We ran DFT-r2SCAN on C15 TaV$_{2}$ and found that its unit cell dimension a is 7.107 Å. Experimentally, it has a = 7.16 Å (diffraction).

We ran DFT-PBEsol on a substitutional niobium impurity at the zinc site in wurtzite zinc sulfide (site fraction 1/18) and found that its net spin magnetic moment per cell is 2.926 μB and its largest single-site spin moment (m$_{max}$) is 1.501 μB.

When Sb substituting for Ge (site 12 of 13) in SnGe13 in P1 (1 in 26) is calculated with DFT-PBEsol, the near-Fermi-level density of states (DOS, window half-width ≈ 0.4 eV) is 0.193 states/eV per atom.

When a substitutional magnesium impurity at the indium site in HfPd$_{2}$In in #123 ((001) biaxial strain ε$_{∥}$ = +1.6% (ordered-cell indexing), 1 of 8 sublattice sites) is calculated with MACE-MPA-0 (machine-learned potential), the substitution energy E$_{sub}$ is -0.23 eV.

We ran DFT-HSE06 on the (100) surface of Ca6ZnAl in I4/mmm (7.9 Å film) and found that its calculated band gap is 0.00 eV.

We ran DFT-r2SCAN on Fe$_{5}$As$_{4}$ in #44 and found that its magnetization M is 1.36 Bohr magnetons per atom.

When a neutral W-on-Te antisite in WMo3Se6Te2 in Imm2 (24-atom cell) is calculated with DFT-HSE06, the calculated ε(lowest unoccupied) − ε(highest occupied) is 0.000 eV.

We ran DFT-HSE06 on In substituting for Ta in B-Ta2O5 in C2/c (1 in 8) and found that its unit cell dimension a is 12.85 Å, its cell parameter along the b axis is 4.937 Å, its unit-cell edge length c is 5.603 Å, its mean dopant–neighbour distance over the 6 closest atoms is 2.123 Å and its volume change per atom is 2.930 %.

When a (11-20) slab of NbRuGe in #187 (10.6 Å thick) is calculated with DFT-HSE06, the near-Fermi-level density of states (DOS, window half-width ≈ 0.2 eV) is 0.582 states/eV per atom.

We ran mBEEF on the (101) surface of Mg2HfZn3 in P4/mmm (12.0 Å film) (remark: doubtful: it includes the strain energy of another functional's geometry) and found that its specific surface energy is 1.33 J m-2.

We ran DFT-HSE06 on Te substituting for Sb (next to 1 Al, 2 Ga and 1 In) in InGa4AlSb6 in P2 (1 in 24) and found that its calculated ε(lowest unoccupied) − ε(highest occupied) is 0.000 eV.

We ran SevenNet-l3i5 (machine-learned potential) on WCo$_{2}$Pt in #119 and found that its mean atomic volume is 13.0 A^3/atom.